DFT results

Formula & Symmetry & Case & measured & Theory & Remark & Result \\
\hline
hexagonal Co3Mn & #187 & - & - & MEAM (force field) & - & V/N 11.3 Å³/atom \\
tetragonal TaLi3O4 & #139 & - & TaLi3O4 (C2/c): volume 9.39 Å³/atom (diffraction) & SevenNet-0 (machine-learned potential) & - & V/N 9.3 Å³/atom \\
In3GaSbAs3 & Pm & - & - & revPBE & doubtful: it includes the strain energy of another functional's geometry & E_form -0.19 eV/atom \\
trigonal ZrSe2 & #164 & -2% uniaxial strain along [1-100] & unstrained ZrSe2 (P-3m1): smallest direct gap 1.61 eV & DFT-HSE06 & doubtful: the step to a band edge, which was taken from another method's bands, may not hold here & computed lowest direct band-gap energy E_dir 1.593 eV \\
rhombohedral ordered Sn0.125Ge0.125Si0.75 & #160 & - & - & DFT-PBEsol & - & computed lowest direct band-gap energy E_dir 0.205 eV \\
orthorhombic Ga2Ni2ZrSr & #44 & at 0.5 GPa & - & optB88-vdW & - & density of electronic states g(E) within roughly 0.2 eV on either side of the Fermi level 0.740 states/eV per atom \\
trigonal AlInYN3 & #156 & -3% biaxial strain in the (0001) plane & - & WC & - & computed bandgap energy 1.23 eV \\
VNbSiN & R3m & at 3 GPa & - & DFT-PBEsol & - & V/N 12.2 Å³/atom \\
tetragonal ordered Sn0.5Ge0.5O2 & #113 & - & - & rigid-ion Morse (force field) & - & elastic modulus C44 140.3 GPa; Poisson's ratio ν_H in the Hill approximation 0.260; aggregate compressional wave velocity V_P 8.040 km s⁻¹; v_t (polycrystal) 4.577 km s⁻¹; elastic Debye temperature θ_D 688.9 K \\
orthorhombic NbLiO3 & #38 & - & NbLiO3 (R3c): volume 10.62 Å³/atom (300 K, diffraction) & DFT-PBE & - & V/N 12.6 Å³/atom \\
Hf2TaNbC4 & C2/m & +1.12% shear strain between [010] and [100] & - & DFT-r2SCAN & - & ⟨d_NN⟩ 2.251 angstrom; d_min(Ta–first shell) 2.233 angstrom; longest Ta–neighbour distance in the first coordination sphere 2.253 angstrom \\
cubic SnAu2Pd & #225 & - & - & PET-OMat-S (machine-learned potential) & - & V/N 18.7 Å³/atom \\
orthorhombic ZrHf2La & #25 & - & - & PET-OMat-S (machine-learned potential) & - & wavenumber of the lowest-lying optical phonon at the Brillouin zone centre (negative if imaginary) 60.00 cm^-1 \\
Ga3N2Bi & I-4m2 & - & - & PET-OMAD-S (machine-learned potential) & - & compression modulus 87 GPa \\
L12 Pt3Ni & #221 & - & - & DFT-PBEsol & not the ground state & computed bandgap energy 0.00 eV \\
orthorhombic SnCoLa3O8 & #63 & - & - & DFT-r2SCAN & - & maximum site-projected spin moment 2.940 μ_B \\
tetragonal Zr2CaSrO6 & #121 & - & - & SevenNet-0 (machine-learned potential) & - & V/N 14.0 Å³/atom \\
hexagonal Al2NI & #187 & on the lattice of Ga2NI & - & rVV10 & - & density of electronic states g(E) within roughly 0.2 eV on either side of the Fermi level 0.189 states/eV per atom \\
cubic SnKCsCl6 & #216 & -1.6% uniaxial strain along [001] & - & DFT-PBE & - & V/N 32.1 Å³/atom \\
hexagonal MoSTe & #186 & - & - & GW (G₀W₀@PBE) & - & computed bandgap energy 0.73 eV \\
hexagonal Sc2BeP2Se & #187 & - & - & DFT-r2SCAN & - & computed bandgap energy 0.84 eV \\
trigonal Ge2SbInTe5 & #156 & - & - & r²SCAN+rVV10 & - & density of electronic states g(E) within roughly 0.4 eV on either side of the Fermi level 0.233 states/eV per atom \\
rhombohedral Na2TeCl3Br3 & #160 & - & - & DFT-PBE & - & wavenumber of the lowest-lying optical phonon at the Brillouin zone centre (negative if imaginary) -74.80 cm^-1 \\
monoclinic Zn2CuMgO4 & #6 & - & - & DFT-PBEsol & - & E_form -1.50 eV/atom \\
orthorhombic ordered Mg0.5Zn0.5F2 & #65 & - & - & HSE06@PBE & - & computed lowest direct band-gap energy E_dir 7.780 eV \\
monoclinic ordered Hf0.5Zr0.5S2 & #10 & - & - & GW (G₀W₀@PBE) & - & computed lowest direct band-gap energy E_dir 1.724 eV \\
tetragonal NiNaKF4 & #123 & - & - & PBE+U & - & lattice constant a 4.011 angstrom; lattice constant c 12.65 angstrom \\
L12 Ir3Ta & #221 & - & - & DFT-PBE & - & compression modulus 334 GPa \\
ZrVC2 & P4/mmm & +3% biaxial strain in the (001) plane, other dimensions held & - & DFT-PBEsol & - & ⟨d_NN⟩ 2.188 angstrom; d_min(V–first shell) 2.188 angstrom; longest V–neighbour distance in the first coordination sphere 2.290 angstrom \\
trigonal Sn2VS6 & #164 & +1% biaxial strain in the (0001) plane & - & DFT (LDA) & - & density of electronic states g(E) within roughly 0.2 eV on either side of the Fermi level 0.349 states/eV per atom; spin polarisation near the Fermi level 82.23 %; maximum site-projected spin moment 1.452 μ_B \\
beta-Si3N4 & - & +0.75% biaxial strain in the (11-20) plane & unstrained Si3N4 (P63/m): static permittivity 7.9 (ceramic, hot-pressed, at 10 GHz) & DFT-PBEsol & - & static dielectric constant 8.2 \\
tetragonal Pt2Ti2SiGe & #115 & - & - & DFT-PBEsol & without LO-TO splitting & ω_max(Γ) 339 cm^-1 \\